{"formula": "CuNbO3 (10-10)", "sg": "R3c, no. 161", "xc": "r2SCAN+U", "specific surface energy [J m-2]": 0.8}
{"formula": "Cu4AuAl", "sg": "C2/m, no. 12", "xc": "phonons alone in r2SCAN, at 300 K", "electron MFP at 300 K from r²SCAN [nm]": 17.9}
{"formula": "In2Ge2O7", "sg": "C2/m, no. 12", "xc": "HSE06", "net magnetization [μB/atom]": 0.0}
{"formula": "MnTiO3", "sg": "R3c, no. 161", "xc": "r2SCAN+U", "computed smallest direct band-gap energy Eg,dir [eV]": 2.39}
{"formula": "CaMg4Ag2", "sg": "I4/mmm", "xc": "r2SCAN, with independent particles", "k (film, λ = 193 nm)": 1.41, "thin-film refractive index (n) at λ = 193 nm": 0.57, "absorber thickness for OD = 3 at λ = 193 nm [nm]": 83}
{"formula": "rhombohedral NdCr3(BO3)4", "xc": "r2SCAN+U", "shear modulus [GPa]": 72, "modulus of elasticity [GPa]": 192}
{"formula": "Ba2MoO4", "sg": "I4/mmm", "xc": "r2SCAN", "E_f [eV/atom]": -2.7}
{"formula": "ZrNi3Zn9", "sg": "C2/m, no. 12", "xc": "r2SCAN", "r2SCAN resistivity of a square wire of width 8 nm at 300 K, including any spin-orbit correction [μΩ cm]": 42.7, "τ_Drude (300 K, r2SCAN, SOC-corrected where applicable) [fs]": 12.8, "phonon-limited resistivity at 77 K from the Ziman formula (r2SCAN, including any spin-orbit correction) [μΩ cm]": 5.01, "Drude plasma energy at the r2SCAN level, with any correction for the spin-orbit interaction [eV]": 3.67, "d ln ρe-ph/dT at T = 300 K (r2SCAN, SOC-corrected where applicable) [% per K]": 0.354, "resistivity anisotropy ρ_max/ρ_min": 1.28}
{"formula": "alpha-BeH2", "lab value": "BeH2 (phase not stated): formation enthalpy -4.6 kcal/mol, or -0.0665 eV/atom (298.15 K)", "xc": "r2SCAN", "E_f [eV/atom]": -0.1}
{"formula": "HgCdTe2", "sg": "P-4m2, no. 115", "xc": "HSE06", "computed smallest direct band-gap energy Eg,dir [eV]": 0.72}
{"formula": "foordite (SnNb2O6)", "lab value": "volume 12.87 Å³/atom (diffraction)", "xc": "r2SCAN", "atomic volume [Å3/atom]": 13}
{"formula": "Heusler Ru2FeSn", "xc": "r2SCAN", "E_f [eV/atom]": -0.1}
{"formula": "8H-BaMnO3 (10-10)", "sg": "P63/mmc, no. 194", "xc": "r2SCAN+U", "ionization energy [eV]": 4.2}
{"formula": "Ba2ZnTeO6", "sg": "C2/m", "lab value": "Ba2ZnTeO6 (12-layer polytype, R-3m): band gap 3.52 eV (powder, UV-visible absorption)", "xc": "r2SCANh", "computed smallest direct band-gap energy Eg,dir [eV]": 3.82, "bandgap calculated with spin–orbit coupling (SOC) [eV]": 3.82, "volumetric mass density [g cm⁻³]": 6.68, "formation energy with respect to competing phases [meV atom⁻¹]": -45}
{"formula": "CsSi3As3", "sg": "Pbam, no. 55", "xc": "r2SCAN", "atomic volume [Å3/atom]": 28}
{"formula": "CsP3O8", "sg": "P-1, no. 2", "xc": "r2SCAN+rVV10", "net magnetization [μB/atom]": 0.0}
{"formula": "AgNO3", "sg": "R3c, no. 161", "xc": "rev-vdW-DF2", "net magnetization [μB/atom]": 0.0}
{"formula": "Ag2GaBS4", "sg": "I-4", "xc": "G₀W₀@r2SCAN (with r2SCAN's spin-orbit coupling added)", "computed G0W0+SOC direct band gap [eV]": 3.01, "computed G0W0+SOC direct–fundamental gap difference [eV]": 0.14}
{"formula": "stannite-type Cu2ZnSnS4", "lab value": "thermal conductivity 3 W/(m K) (300 K, measured total conductivity of a poor electrical conductor)", "xc": "Boltzmann equation in r2SCAN", "relative coherence contribution to the lattice thermal conductivity at 300 K (BTE, r2SCAN) [%]": 1.62, "highest-to-lowest directional ratio of lattice thermal conductivity κl at 300 K obtained by solving the BTE with r2SCAN force constants": 1.06, "lowest directional κL at 300 K (r2SCAN, phonon BTE) [W/(m·K)]": 9.48, "mean relative spectral width of the phonon modes at 300 K from Boltzmann transport theory at the r²SCAN level [%]": 1.97, "orientationally averaged κ_lat at 300 K from r2SCAN [W/(m·K)]": 9.9}
{"formula": "BeCdPb2As4", "sg": "I-42m, no. 121", "xc": "r2SCAN+rVV10", "bulk modulus B0 [GPa]": 57}
{"formula": "K2CrO4", "sg": "Pnma, no. 62", "xc": "HSE06", "birefringence Δn (λ = 193 nm, HSE06 bands)": 0.081, "HSE06 refractive index at 193 nm": 2.16}
{"formula": "Ge5Se6", "sg": "R-3m, no. 166", "xc": "r2SCAN+D4", "E_f [eV/atom]": -0.2}
{"formula": "BeGeP2", "sg": "I-42d, no. 122", "xc": "AMSET without the carriers' screening of phonons (r2SCAN's bands fitted to HSE06's, with spin-orbit coupling)", "ratio of POP to total scattering rate for electrons in the pristine crystal at T = 900 K [%]": 91, "AMSET peak σS² along the most favourable axis divided by σS² along the least favourable axis at equal n-type doping and 900 K": 1.1, "(S²σ)_max along the best-performing axis (n-type, T = 900 K, AMSET) [μW/(cm K²)]": 73.5, "electrical conductivity at an electron concentration of 10¹⁹ cm⁻³ and 900 K (AMSET) [S/cm]": 97, "AMSET carrier mobility at an n-type doping level of 10¹⁹ cm⁻³ and T = 900 K [cm2/V·s]": 60}
{"formula": "Pb3TiO5", "sg": "Pmmn, no. 59", "xc": "r2SCAN", "remark": "without LO-TO splitting", "top zone-centre optical mode [cm⁻¹]": 799}